{"formula": "niobium molybdenum carbide (NbMo2C2)", "sg": "No. 166", "xc": "OFR2", "volume [Å³/atom]": 11.9}
{"formula": "ordered In0.6Al0.4N", "sg": "No. 160", "xc": "DFT (PBEsol)", "volume [Å³/atom]": 13.4}
{"formula": "MnSiO3", "sg": "No. 148", "case": "biaxially strained by -0.8% in the (0001) plane", "experiment": "unstrained MnSiO3 (P-1): volume 11.50 Å³/atom (diffraction)", "xc": "MACE-MPA-0 (machine-learned potential)", "volume [Å³/atom]": 9.9}
{"formula": "Y4SnN2S", "sg": "No. 187", "xc": "PET-MAD-S 1.6 (machine-learned potential)", "volume [Å³/atom]": 19.3}
{"formula": "BaMg2SbBi", "sg": "No. 156", "xc": "PET-OMAD-S (machine-learned potential)", "volume [Å³/atom]": 32.5}
{"formula": "CdHg4S4Se", "sg": "No. 160", "xc": "optB88-vdW", "volume [Å³/atom]": 27.4}
{"formula": "magnesium cobalt germanide (MgCoGe)", "sg": "No. 129", "case": "biaxially strained by +0.75% in the (001) plane", "xc": "optPBE-vdW", "volume [Å³/atom]": 15.7}
{"formula": "Ag2PbGeCl6", "sg": "No. 146", "xc": "DFT (r2SCAN)", "volume [Å³/atom]": 27.8}
{"formula": "ordered Mg0.5Cd0.5S", "sg": "No. 156", "case": "under uniaxial strain of -2% in the [1-100] direction", "xc": "DFT (r2SCAN)", "volume [Å³/atom]": 23.9}
{"formula": "InGa3PSb3", "sg": "R3m", "xc": "DFT-LDA", "volume [Å³/atom]": 26.9}
{"formula": "ordered Mg0.75Zn0.25Se", "sg": "No. 121", "xc": "MS-B86bl", "volume [Å³/atom]": 26.1}
{"formula": "NbAl intermetallic", "sg": "No. 198", "xc": "DFT (r2SCAN)", "volume [Å³/atom]": 17.3}
{"formula": "TiGeO4", "sg": "No. 65", "case": "under uniaxial strain of +1.5% in the [001] direction", "xc": "DFT (PBEsol)", "volume [Å³/atom]": 10.0}
{"formula": "Ca2In4S5O3", "sg": "Cm", "xc": "DFT (PBEsol)", "volume [Å³/atom]": 19.1}
{"formula": "Zr2Co2Cu intermetallic", "sg": "No. 71", "xc": "PET-OMat-S (machine-learned potential)", "volume [Å³/atom]": 15.4}
{"formula": "sodium lithium yttrium phosphide (NaLi2YP2)", "sg": "No. 164", "xc": "DFT (r2SCAN)", "volume [Å³/atom]": 17.6}
{"formula": "Pd2PtSn intermetallic", "sg": "No. 123", "case": "biaxially strained by -4.5% in the (001) plane", "xc": "DFT (r2SCAN)", "volume [Å³/atom]": 15.5}
{"formula": "ordered Hf0.5Zr0.5O2", "sg": "No. 65", "case": "biaxially strained by +1.5% in the (100) plane", "xc": "r²SCAN-L", "volume [Å³/atom]": 13.0}
{"formula": "Mo3Si4C7", "sg": "No. 160", "xc": "DFT (r2SCAN)", "volume [Å³/atom]": 11.4}
{"formula": "Nb2S", "sg": "P4/nmm", "case": "+1% uniaxial strain along [110]", "xc": "rVV10", "volume [Å³/atom]": 18.0}
{"formula": "Y2BiSbO8", "sg": "No. 65", "xc": "BLYP", "volume [Å³/atom]": 15.1}
{"formula": "IrPt3Sn8 intermetallic", "sg": "No. 221", "xc": "MACE-MPA-0 (machine-learned potential)", "volume [Å³/atom]": 23.0}
{"formula": "Hf2Sn intermetallic", "sg": "No. 65", "xc": "SevenNet-0 (machine-learned potential)", "volume [Å³/atom]": 22.0}
{"formula": "magnesium zinc cadmium oxide (Mg2ZnCdO4)", "sg": "No. 82", "xc": "DFT (r2SCAN)", "volume [Å³/atom]": 12.8}
{"formula": "potassium lanthanum mercury bromide (KLaHgBr6)", "sg": "No. 149", "case": "under 1 GPa pressure", "xc": "SevenNet-0 (machine-learned potential)", "volume [Å³/atom]": 36.5}
{"formula": "Ba2ZnIn", "sg": "Fm-3m", "xc": "DFT (PBEsol)", "volume [Å³/atom]": 34.4}
{"formula": "Cs2SnBrCl3I2", "sg": "No. 42", "case": "biaxially strained by +3% in the (100) plane", "xc": "SevenNet-0 (machine-learned potential)", "volume [Å³/atom]": 41.2}
{"formula": "Nb4Au intermetallic", "sg": "No. 87", "xc": "hybrid DFT (HSE06)", "volume [Å³/atom]": 17.8}
{"formula": "HfTiCu4Al2 intermetallic", "sg": "No. 187", "xc": "BEEF-vdW", "volume [Å³/atom]": 14.9}
{"formula": "NaAl2S3I", "sg": "No. 8", "xc": "DFT (PBEsol)", "volume [Å³/atom]": 26.2}
{"formula": "titanium sulfide (TiS3)", "sg": "No. 63", "experiment": "TiS3 (P21/m): volume 18.12 Å³/atom (293 K, diffraction)", "xc": "HSE06+D3(BJ)", "volume [Å³/atom]": 17.5}
{"formula": "TaNb2CN2", "sg": "No. 38", "xc": "AM05", "volume [Å³/atom]": 10.9}